{"formula": "Pr-Rh-Pb compound PrRh2Pb", "sg": "Pmma", "xc": "r2SCAN", "shear modulus [GPa]": 36, "Young's modulus [GPa]": 95}
{"formula": "langasite (La3Ga5SiO14)", "sg": "P3", "xc": "r2SCAN", "shear modulus [GPa]": 46, "Young's modulus [GPa]": 118}
{"formula": "AgCu2AsTe4", "sg": "I-4", "xc": "r2SCAN+rVV10", "shear modulus [GPa]": 16, "Young's modulus [GPa]": 43}
{"formula": "Y3SCl3", "sg": "R-3", "xc": "r2SCAN+rVV10", "shear modulus [GPa]": 17, "Young's modulus [GPa]": 44}
{"formula": "tetragonal platinum(II) sulfide", "xc": "r2SCAN", "shear modulus [GPa]": 36, "Young's modulus [GPa]": 99}
{"formula": "alpha-boron suboxide", "xc": "r2SCAN+rVV10", "shear modulus [GPa]": 219, "Young's modulus [GPa]": 503, "experiment": "shear modulus 204 GPa, Young's modulus 484 GPa (polycrystal, 99% dense, pulse-echo ultrasound)"}
{"formula": "La-Ni-Ga compound La3Ni6Ga2", "sg": "Im-3m", "xc": "r2SCAN", "shear modulus [GPa]": 40, "Young's modulus [GPa]": 103}
{"formula": "titanium vanadium carbide (Ti2VC3)", "sg": "P-3m1", "xc": "r2SCAN", "shear modulus [GPa]": 211, "Young's modulus [GPa]": 507}
{"formula": "Pd23AuSb12Te12", "sg": "R3", "xc": "r2SCAN", "shear modulus [GPa]": 27, "Young's modulus [GPa]": 74}
{"formula": "V5Si3", "sg": "I4/mcm", "xc": "r2SCAN", "shear modulus [GPa]": 130, "Young's modulus [GPa]": 324, "experiment": "shear modulus 101 GPa, Young's modulus 257 GPa (D8m)"}
{"formula": "Cu2GeTeS2", "sg": "Cc", "xc": "r2SCAN+rVV10", "shear modulus [GPa]": 31, "Young's modulus [GPa]": 82}
{"formula": "double perovskite Sr2SmNbO6", "xc": "r2SCAN", "shear modulus [GPa]": 71, "Young's modulus [GPa]": 183}
{"formula": "Hf2Zr2O", "sg": "P4/mmm", "xc": "LDA", "shear modulus [GPa]": 78, "Young's modulus [GPa]": 199}
{"formula": "calcium cadmium telluride (CaCd2Te3)", "sg": "Cc", "xc": "r2SCAN+rVV10", "shear modulus [GPa]": 7, "Young's modulus [GPa]": 21}
{"formula": "MgNiSiO4", "sg": "Pnma", "xc": "r2SCAN+U+rVV10", "shear modulus [GPa]": 86, "Young's modulus [GPa]": 218}
{"formula": "Dy-Fe-Al compound Dy2Fe12Al5", "sg": "R3m", "xc": "r2SCAN", "shear modulus [GPa]": 63, "Young's modulus [GPa]": 158}
{"formula": "Th-Ni-Cu compound ThNiCu", "sg": "Pmma", "xc": "r2SCAN", "shear modulus [GPa]": 18, "Young's modulus [GPa]": 52}
{"formula": "scandium cobalt telluride (Sc7Co2Te2)", "sg": "Imm2", "xc": "r2SCAN", "shear modulus [GPa]": 34, "Young's modulus [GPa]": 88}
{"formula": "La-Mg-Al compound LaMg4Al2", "sg": "Cmmm", "xc": "r2SCAN", "shear modulus [GPa]": 31, "Young's modulus [GPa]": 78}
{"formula": "gadolinium silver bromide (GdAg3Br6)", "sg": "C2", "xc": "r2SCAN+rVV10", "shear modulus [GPa]": 9, "Young's modulus [GPa]": 24}
{"formula": "zirconium copper antimonide (Zr2CuSb3)", "sg": "P-4m2", "xc": "r2SCAN", "shear modulus [GPa]": 48, "Young's modulus [GPa]": 124}
{"formula": "potassium mercury tin selenide (K2HgSnSe4)", "sg": "I-42m", "xc": "r2SCAN+rVV10", "shear modulus [GPa]": 15, "Young's modulus [GPa]": 38}
{"formula": "gold indium telluride (AuInTe2)", "sg": "I-42m", "xc": "r2SCAN", "shear modulus [GPa]": 8, "Young's modulus [GPa]": 21}
{"formula": "Li-Pt compound LiPt7", "sg": "Fm-3m", "xc": "r2SCAN", "shear modulus [GPa]": 85, "Young's modulus [GPa]": 228}